According to WC, cubic Al1 Au1 Ga1 (F-43m, cubic) (under biaxial strain of +4.5% in the (001) plane) has a density of states within about 0.2 eV of the Fermi level of 0.327 states/eV per atom, a mean Fermi velocity of 10.33 10⁵ m/s, an energy relative to the unstrained cell of 21.20 meV/atom and a mean in-plane stress, positive in tension of 3.733 GPa.
According to GGA-PBE, monoclinic Rh2 Ru3 (C2/m, monoclinic) ([001], [010] shear strain component = +6.75%) has a density of states within about 0.2 eV of the Fermi level of 1.026 states/eV per atom, an energy relative to the unstrained cell of 27.64 meV/atom and a shear stress of 9.445 GPa.
According to LAK, tetragonal Fe1 Ni3 (I4/mmm, tetragonal) has a density of states within about 0.2 eV of the Fermi level of 0.745 states/eV per atom, a mean Fermi velocity of 3.104 10⁵ m/s, a spin polarisation near the Fermi level of -66.79 % and a largest spin moment on one atom of 3.138 μB. Experiment gives Fe1 Ni3 (Pm-3m) an ordered moment of 2.75 μB (for Fe, neutron diffraction).
At the vdW-DF-cx level, tetragonal Al1 La2 Mn1 O6 (P4/mmm, tetragonal) (remark: doubtful) shows a density of states within about 0.2 eV of the Fermi level of 0.163 states/eV per atom and a spin polarisation near the Fermi level of -27.41 %.
At the GGA-PBEsol level, nickel (Ni) shows a density of states within about 0.2 eV of the Fermi level of 1.644 states/eV per atom, a mean Fermi velocity of 2.882 10⁵ m/s, a spin polarisation near the Fermi level of -79.76 %, a shear modulus (Hill average) of 107.2 GPa, a Young's modulus (Hill average) of 277.9 GPa and an elastic constant C11 of 314.4 GPa. In the lab, it shows a shear modulus of 76 GPa (fcc), a Young's modulus of 214 GPa (293 K) and a C11 of 246.5 GPa (single crystal, 293 K, adiabatic).
According to rVV10, cubic copper(II) selenide (CuSe) (Fm-3m, cubic) has a density of states within about 0.2 eV of the Fermi level of 0.505 states/eV per atom and a mean Fermi velocity of 8.412 10⁵ m/s.
At the GGA-PBE level, monoclinic As4 K1 Rb1 Re4 (C2/m, monoclinic) (under biaxial strain of +1% in the (010) plane) shows a density of states within about 0.2 eV of the Fermi level of 0.495 states/eV per atom.
At the LDA level, orthorhombic ordered Zr0.5Ti0.5Pb (Pmma, orthorhombic) (+3% [100] uniaxial strain, lateral dimensions fixed) shows a density of states within about 0.2 eV of the Fermi level of 0.580 states/eV per atom, an energy relative to the unstrained cell of 8.542 meV/atom and a uniaxial stress, positive in tension of 4.172 GPa.
At the GGA-PBEsol level, hexagonal N2 Pb1 Ti1 (P-6m2, hexagonal) shows a density of states within about 0.2 eV of the Fermi level of 0.718 states/eV per atom, a mean Fermi velocity of 3.053 10⁵ m/s, a spin polarisation near the Fermi level of 41.05 % and a largest spin moment on one atom of 0.858 μB.
At the MS2 level, MnP-type NiSi (Pnma) (-0.5% uniaxial strain along [010]) shows a density of states within about 0.2 eV of the Fermi level of 0.248 states/eV per atom.
According to GGA-PBEsol, rock-salt vanadium carbide (Fm-3m, cubic) (under biaxial strain of +1.6% in the (001) plane, other dimensions fixed) has a density of states within about 0.2 eV of the Fermi level of 0.578 states/eV per atom, a mean Fermi velocity of 4.574 10⁵ m/s, an energy relative to the unstrained cell of 10.25 meV/atom and a mean in-plane stress, positive in tension of 12.12 GPa.
At the GGA-PBEsol level, monoclinic Ge1 Pd2 Pt2 Si3 (Pm, monoclinic) (at a pressure of 15 GPa) shows a density of states within about 0.2 eV of the Fermi level of 0.225 states/eV per atom.